DFT results

RbKMg2Bi2 [P4mm], neutral K-on-Rb antisite, 24-atom cell
functional: LC-ωPBE
computed widest gap in the density of states around E<sub>F</sub>: 4.675 eV
computed energy separation between the highest filled and lowest empty states: 4.675 eV

BiInSb<sub>6</sub>Te<sub>12</sub> [P1]
functional: mBEEF
computed widest gap in the density of states around E<sub>F</sub>: 0.258 eV
computed energy separation between the highest filled and lowest empty states: 0.258 eV

MgLa2SiO6 [R-3], Ga substituting for Si, 1 in 4
functional: HSE06
computed widest gap in the density of states around E<sub>F</sub>: 5.467 eV
computed energy separation between the highest filled and lowest empty states: 0.000 eV
total spin magnetic moment of the cell: 1 μ_B
largest on-site spin moment: 0.052 μ_B

antiferrodistortive SrTiO<sub>3</sub>
functional: HSE06
computed widest gap in the density of states around E<sub>F</sub>: 3.366 eV
computed energy separation between the highest filled and lowest empty states: 3.366 eV
observed: band gap 3.22 eV (perovskite, single crystal, 8 K, photoluminescence)

ordered MoS<sub>0.25</sub>Te<sub>1.75</sub> [P1]
functional: N12
computed widest gap in the density of states around E<sub>F</sub>: 0.575 eV
computed energy separation between the highest filled and lowest empty states: 0.575 eV

θ-Al2O3 [C2/m], Re substituting for Al (4-fold site), 12.5% Re
functional: PBEsol
remark: doubtful
computed widest gap in the density of states around E<sub>F</sub>: 2.511 eV
observed: undoped Al2O3 (θ, C2/m): band gap 7.4 eV

KNbO<sub>3</sub> [P4mm], Hf<sub>Nb</sub> defect, sublattice concentration 1/6
functional: vdW-DF
remark: doubtful: the moment doesn't fit the electron count, so bands are partly filled on this k-mesh
computed widest gap in the density of states around E<sub>F</sub>: 1.912 eV
computed energy separation between the highest filled and lowest empty states: 0.000 eV

ilmenite-type ZnGeO3 [R-3]
functional: HISS
computed widest gap in the density of states around E<sub>F</sub>: 5.829 eV
computed energy separation between the highest filled and lowest empty states: 5.829 eV

BaY<sub>2</sub>O<sub>4</sub> [Cmcm], Sc<sub>Ba</sub> defect, sublattice concentration 1/4
functional: HSE06
computed widest gap in the density of states around E<sub>F</sub>: 4.184 eV
computed energy separation between the highest filled and lowest empty states: 0.000 eV

In4AlP4As [Imm2], Ru substituting for In (site 3 of 4), 1 in 20
functional: PBEsol
remark: doubtful: the moment doesn't fit the electron count, so bands are partly filled on this k-mesh
computed widest gap in the density of states around E<sub>F</sub>: 0.381 eV
computed energy separation between the highest filled and lowest empty states: 0.000 eV

gamma-Ba<sub>4</sub>Ta<sub>2</sub>O<sub>9</sub> [P6<sub>3</sub>/m], P<sub>O</sub> defect (4-fold site), sublattice concentration 1/18
functional: GW (G0W0@r2SCAN)
computed widest gap in the density of states around E<sub>F</sub>: 2.283 eV
computed energy separation between the highest filled and lowest empty states: 1.996 eV

Rb<sub>2</sub>OsF<sub>2</sub>Cl<sub>4</sub> [C2/m], Os<sub>Rb</sub> (q = 0) defect, periodic cell with 36 atoms
functional: TPSSh
remark: doubtful
computed widest gap in the density of states around E<sub>F</sub>: 0.664 eV